First-principles data

With DFT (PBEsol), we obtain for SrHOCl (P63mc) a computed electronic band gap of 5.00 eV.
Calculations on TiSSe (Pnma) with HSE06 hybrid DFT yield a computed electronic band gap of 0.63 eV.
With DFT (PBEsol), we obtain for PbZn3S2Se2 (Cmm2) a computed electronic band gap of 0.70 eV.
With CAM-B3LYP, we obtain for beta-BeO ((110) in-plane biaxial strain of -2%) a computed electronic band gap of 12.84 eV. As measured, unstrained BeO (wurtzite, P63mc) has a band gap of 10.6 eV.
With BLYP, we obtain for Ba2ZrTiS6 (Fm-3m) (remark: doubtful: the gap is so narrow that the bands may be crossed or inverted) a computed electronic band gap of 0.14 eV.
With OFR2, we obtain for IrRhCdPb (F-43m) (at the lattice parameters of IrRhCdGa) a computed electronic band gap of 0.00 eV.
With WC, we obtain for Ti2Ir (I4/mmm) a computed electronic band gap of 0.00 eV.
With HSE06 hybrid DFT, we obtain for CrB-type TaB (+1.5% strain applied along the [001] axis) a computed electronic band gap of 0.00 eV. When unstrained TaB (Cmcm) is measured, the band gap is 0 eV (a metal, no gap).
Calculations on TiS3 (P21/m) with rVV10 yield a computed electronic band gap of 0.32 eV. In the lab, it shows an optical gap of 1.0 eV (rounded literature value).
With HSEsol, we obtain for CsK2ScP2O8 (P-3m1) ([11-20] axis strained by +2.4%, remaining dimensions unchanged) a computed electronic band gap of 6.03 eV.
With vdW-DF3-opt1, we obtain for NaAgCdPbO4 (I-4) a computed electronic band gap of 0.00 eV.
Calculations on Mg5ZnO6 (P4/mmm) (pressure: 1.5 GPa) with HSE06 hybrid DFT yield a computed electronic band gap of 4.76 eV.
Calculations on KMg2Cd2P3 (R-3m) with r2SCAN+D4+SOC yield a computed electronic band gap of 1.07 eV.
Calculations on ScGaAl2N4 (Pmm2) ((001) in-plane biaxial strain of +1%) with HSE06 hybrid DFT yield a computed electronic band gap of 3.83 eV.
Calculations on stannite Cu2CdSiTe4 (I-42m) (+1.5% biaxial strain in the (001) plane, other dimensions held) with B3LYP+SOC yield a computed electronic band gap of 1.04 eV.
With DD-r2SCANH+SOC, we obtain for GaAl2As3 (C2221) a computed electronic band gap of 2.18 eV.